{"formula": "Ga3AsP2", "sg": "Imm2", "xc": "LAK", "calculated band gap [eV]": 2.08}
{"formula": "SnTe", "sg": "Cmcm", "xc": "r²SCAN", "remark": "doubtful: so small a gap may close between the k-points", "calculated band gap [eV]": 0.08, "lab value": "SnTe (phase not stated): band gap 0.3 eV (4 K, approximate)"}
{"formula": "Ga3Y", "sg": "Pm-3m", "xc": "LDA+U", "calculated band gap [eV]": 0.00}
{"formula": "PtCoFe2", "sg": "P-6m2", "xc": "GGA-PBE", "calculated band gap [eV]": 0.00}
{"formula": "tetragonal InTlSe2", "sg": "I4/mcm", "xc": "HSE", "calculated band gap [eV]": 1.21, "lab value": "band gap 1.22 eV (single crystal, 300 K, indirect)"}
{"formula": "cubic double perovskite AgBa2O6I", "case": "P = 6 GPa", "xc": "HSE", "calculated band gap [eV]": 0.96}
{"formula": "Al3GaN4", "sg": "P3m1", "case": "uniaxial [0001] strain of +1.6%", "xc": "GGA-PBEsol", "calculated band gap [eV]": 3.14, "lab value": "Al3GaN4 (alloy, P63mc): band gap 5.2 eV (film, doped, 295 K, photoluminescence)"}
{"formula": "BiSbO4", "sg": "Cmmm", "case": "uniaxial [010] strain of +0.8%", "xc": "TPSS", "calculated band gap [eV]": 0.99}